Compound, Symmetry, Case, Functional, Remark, Result, measured
rhombohedral Cd1 S2 Se1 Zn2, "R3m, No. 160", -, Stillinger-Weber (force field), without LO-TO splitting, highest Γ-point phonon frequency 450 cm⁻¹, -
tetragonal Ba1 Ge3 Mg4, "P4/mmm, No. 123", -, DFT (r2SCAN), -, E_f -0.49 eV per atom, -
tetragonal Se4 Sr5 Te1, "I4/m, No. 87", -, hybrid DFT (HSE06), -, bulk modulus B0 41 GPa, -
monoclinic Ca4 Cl5 P1, "C2/m, No. 12", -2% [100] uniaxial strain, DFT-PBEsol, -, εs 7.6, -
tetragonal Au1 Pd1 Zr4, "I422, No. 97", at the lattice parameters of Zr4PdCu, hybrid DFT (HSE06), -, density of states within about 0.2 eV of the Fermi energy 0.708 states/eV per atom, -
cubic Hf1 N4 Ru3, "Pm-3m, No. 221", -, DFT-PBEsol, -, bulk modulus B0 313 GPa, -
Ag4Au2In, Cm, -, optB86b-vdW, doubtful: it includes the strain energy of another functional's geometry, E_f -0.08 eV per atom, -
Ag2ZnI4, P-42m, -, optB88-vdW, -, frequency of the lowest Γ-point optical mode (negative values denote imaginary frequencies) 18.50 cm⁻¹, -
rhombohedral Lu1 Rb1 Te2, "R-3m, No. 166", -, DFT-PBEsol, -, CBM effective mass 0.42 m_0, -
tetragonal Mo1 Pd1 Ta4, "P4/mmm, No. 123", -, DFT-PBEsol, -, V/N 16.8 Å³/atom, -
Cu8Ga, I4/mmm, -, DFT-PBEsol, -, single-crystal elastic constant C33 197.3 GPa; single-crystal elastic constant C44 83.18 GPa; Hill-averaged Poisson ratio 0.352; longitudinal acoustic velocity (polycrystalline average) 5.025 km s⁻¹; polycrystalline transverse sound velocity 2.399 km s⁻¹; Debye temperature derived from elastic moduli 354.6 K, -
cubic Cs2 F6 Na1 Zn1, "Fm-3m, No. 225", -, hybrid DFT (HSE06), -, V/N 17.0 Å³/atom, -
cubic Co4 Ga1 Lu1, "F-43m, No. 216", -, DFT (LDA), -, magnetic moment 0.46 Bohr magnetons per atom, -
orthorhombic Ag2 Ge1 S1 Se2, "Cmc2_1, No. 36", -, DFT (r2SCAN), -, E_f -0.25 eV per atom, -
In4AuSb5, Imm2, -, DFT-PBEsol, -, V/N 33.4 Å³/atom, -
orthorhombic Al1 Ga1 P1 Sb1, "Pmm2, No. 25", +1% equibiaxial strain in (010), DFT-PBEsol, -, E_strain 1.946 meV/atom; average in-plane stress (σxx + σyy)/2 (tensile > 0) 1.333 GPa, -
trigonal As1 Ga2 In4 P5, "P3m1, No. 156", -, DFT (r2SCAN), -, V/N 24.3 Å³/atom, -
trigonal Cd1 Ga3 Sc2, "P3m1, No. 156", -, DFT (r2SCAN), -, electron-phonon resistivity at 300 K 50.8 uOhm cm, -
HfGa5, Cmmm, -, hybrid DFT (HSE06), without LO-TO splitting, highest Γ-point phonon frequency 211 cm⁻¹, -
tetragonal At1 H2 Li3, "I4/mmm, No. 139", -, DFT-PBEsol, -, max. Γ phonon freq. (computed cell) 807.0 cm⁻¹, -
SO2, Pmc21, -, PET-OMat-S+D3(BJ) (machine-learned potential), without LO-TO splitting, highest Γ-point phonon frequency 1186 cm⁻¹, SO2 (Aea2): highest zone-centre phonon 1322 cm⁻¹ (infrared absorption)
tetragonal F6 Mo1 Sr1, "I4/m, No. 87", -1% [110] uniaxial strain, DFT (r2SCAN), "doubtful: the cells may differ in a second way, such as a distortion that only some of them made, so their differences needn't come from the stated change", calculated band gap Eg 0.57 eV, -
tetragonal N2 O1 Si1 Ti1, "I4mm, No. 107", -, TASK, -, direction-averaged hole mass mh (harmonic mean) 0.688 m_0, -
orthorhombic Au2 Cu1 Ge1 La4, "Pmm2, No. 25", -, TM, doubtful: it includes the strain energy of another functional's geometry, E_f -0.57 eV per atom, -